Simulation summary

- Si, 2D sheet: PET-OMAD-S (machine-learned potential) (remark: without LO-TO splitting) top zone-centre optical mode 588 1/cm
- Ga$_2$AlAs$_2$Sb in Imm2, uniaxial [100] strain of -2.25%: DFT (LDA) (remark: without LO-TO splitting) top zone-centre optical mode 371 1/cm
- ScN in P6$_3$mc, keeping the InN lattice: BLYP (remark: without LO-TO splitting) top zone-centre optical mode 489 1/cm; vs experiment: ScN (Fm-3m): highest zone-centre phonon = 340.7 cm⁻¹ (film, spectroscopic ellipsometry)
- KNaAl$_2$Te$_4$ in I422: rev-vdW-DF2 (remark: without LO-TO splitting) top zone-centre optical mode 331 1/cm
- Mg$_2$HfTiO$_6$ in Fm-3m: SevenNet-0 (machine-learned potential) (remark: without LO-TO splitting) top zone-centre optical mode 946 1/cm
- wurtzite GaN in P63mc, +1.5% biaxial strain in the (11-20) plane: MACE-MPA-0+D3(BJ) (machine-learned potential) (remark: without LO-TO splitting) top zone-centre optical mode 648 1/cm; vs experiment: unstrained GaN (P63mc): highest zone-centre phonon = 692 cm⁻¹ (300 K, inelastic x-ray scattering)
- hexagonal InN, uniaxial [1-100] strain of +0.75%: DFT-PBEsol (remark: without LO-TO splitting) top zone-centre optical mode 559 1/cm; vs experiment: InN (F-43m): highest zone-centre phonon = 457 cm⁻¹ (film, Raman scattering)
- Pb$_3$Se$_2$Te in P-3m1, under biaxial strain of -1.5% in the (0001) plane: PW91 (remark: without LO-TO splitting) top zone-centre optical mode 143 1/cm